Simulation summary

[r²SCAN] aluminum antimonide (AlSb), (110) slab, film thickness 10.8 Å (remark: doubtful: it includes the strain energy of another functional's geometry): surface energy σ = 0.7 J/m^2
[r²SCAN] MgAgAs-type ScAuSn, yttrium substitutional on scandium, doped with 12.5% yttrium: unit-cell parameter a = 6.495 Å, ⟨d⟩ from the doped site to its 4 NNs = 2.870 Å, per-atom volume change ΔV/V0 = 1.432 %
[GGA-PBE] Fe2PtNi9(0001) surface in P-3m1, film thickness 18.6 Å: work function φ = 5.0 eV
[GGA-PBE] Föppl-structure lithium peroxide(11-20) surface, film thickness 7.9 Å: surface energy σ = 0.8 J/m^2
[GGA-PBEsol] L12 Ag3In(111) surface, film thickness 9.6 Å: DOS within ~0.2 eV of EF = 0.391 states/eV per atom
[rev-vdW-DF2] CoC2N2S2 in C2/m, sheet, 1 layer: largest local spin magnetic moment μ_spin = 0.775 μB
[vdW-DF2] TiTa2(0001) surface in P-3m1, film thickness 5.7 Å (remark: doubtful: it includes the strain energy of another functional's geometry): surface energy σ = 2.4 J/m^2
[LDA] InAl2AsSb2(100) surface in I-4m2, film thickness 8.6 Å: electron affinity χ = 4.3 eV
[r²SCAN] CrSBr in Pmmn, sheet, 2 layers: net spin moment = 1.0 μB/atom
[GGA-PBEsol] rock-salt BaS in Fm-3m: unit-cell parameter a = 6.344 Å [experimental value: a = 6.384 Å]
[GGA-PBEsol] CoAgAl in P3m1, lithium substitutional on silver, 1/9 substitution: substitution energy E_sub = -0.5 eV
[LDA] Zr3CN2 in P6322 (remark: doubtful: it includes the strain energy of another functional's geometry): formation energy referenced to the P63/mmc phases of ZrN and ZrC = 11.65 meV per atom
[GGA-PBE] L12 NbRu3 in Pm-3m, neutral Ru vacancy, 32-atom cell: DOS within ~0.4 eV of EF = 1.122 states/eV per atom
[HSE06@PBE] KO3Cl phase II in R3m, rubidium substitutional on potassium, 1/7 substitution: calculated width of the largest electronic gap close to EF = 6.686 eV, calculated HOMO-LUMO energy gap ΔEHL = 6.686 eV [experimental value: undoped KO3Cl (P21/m): band gap = 8.0 eV (reflection and photoemission yield spectra)]
[vdW-DF-cx] orthorhombic platinum silicide in Pnma: DOS within ~0.4 eV of EF = 0.255 states/eV per atom
[r²SCAN] half-Heusler yttrium platinum antimonide(110) surface, film thickness 11.5 Å: mean NN distance = 2.771 Å, vertical distance between the film's topmost and bottommost nuclei = 9.580 Å, shortest interatomic distance d_min = 2.677 Å
[PET-OMAD-S (machine-learned potential)] Ti3TaAl8 in Cm: bulk modulus K = 111 GPa
[PBE+D3(BJ)] ordered W0.5Mo0.5S1.5Se0.5 in Cm, freestanding sheet, 3 layers thick: calculated band-gap energy = 0.6 eV
[GGA-PBEsol] PtSTe(11-20) surface in P3m1, film thickness 7.7 Å: surface energy σ = 1.1 J/m^2
[rVV10] W3Mo4 in R3m, chromium substitutional on tungsten (next to 4 Mo and 4 W), 1/12 substitution (remark: doubtful: it includes the strain energy of another functional's geometry): substitution energy E_sub = 0.3 eV
[GGA-PBE] HfZrO4 in Pmmn, (100) surface, 7.2 Å film: surface energy σ = 0.9 J/m^2
[LDA] GST124 (GeSb2Te4), neutral missing antimony atom (site 1 of 2) in a sheet, 28-atom supercell, elemental reference states (remark: doubtful: it includes the strain energy of another functional's geometry): E_form = 1.1 eV
[r²SCAN] WMoC in P21212, (001) surface, 12.0 Å film: work function φ = 4.3 eV
[GGA-PBE] Ni2Zn3Si in Fd-3m, neutral nitrogen interstitial, periodic cell with 24 atoms: max. displacement of host atoms = 0.275 Å